Calculated properties

Within r²SCAN, LiTmAg₃Al in R3m is found to have a formation energy per atom of -0.26 eV/atom. Within PBE against the same mixture, Li₂Pd₂Sn in R3m (compare: mixture) is found to have a formation energy from competing phases (GGA-PBE) of 17 meV atom⁻¹. body-centered cubic TeF₆ was studied in r²SCAN, where its net magnetization equals 0.00 μB/atom. YHSe in P-6m2 was studied in HSE, where its formation energy per atom equals -1.63 eV/atom. As measured, LiOH (P4/nmm) has a volume of 9.08 Å³/atom (diffraction). Within r2SCAN+D4, LiOH in Ama2 is found to have a cell volume per atom of 7.6 A^3/atom. Within r²SCAN, TlBaLaCuO₅ in P4/nmm is found to have a net magnetization of 0.00 μB/atom. CoNi2CuAl2 in P-3m1 was studied in r²SCAN, where its net magnetization equals 0.00 μB/atom. In experiments on CrF2 (P21/c), the density is 3.79 g/cm³ (monoclinic). Within HSE, CrF₂ in P2₁/c is found to have a calculated minimum direct band gap of 4.02 eV and a density ρ of 3.72 g/cc. KCuScSe₃ in Cmcm was studied in r²SCAN, where its net magnetization equals 0.00 μB/atom. Within r2SCAN+U, Ra₃Sr₂Fe₃O₁₂ in R3 is found to have a largest atomic magnetic moment of 2.58 μ_B, a μ_0M_s of 0.00 T and an energy change from FM to the most stable non-FM ordering of -11 meV per magnetic atom. When GaP (zincblende, F-43m) is measured, the formation enthalpy is -102.5 kJ/mol (300 K). 4H-GaP was studied in r2SCAN+rVV10, where its formation energy per atom equals -0.51 eV/atom. RbTlTe in P213 was studied in r2SCAN+rVV10, where its cell volume per atom equals 42.7 A^3/atom.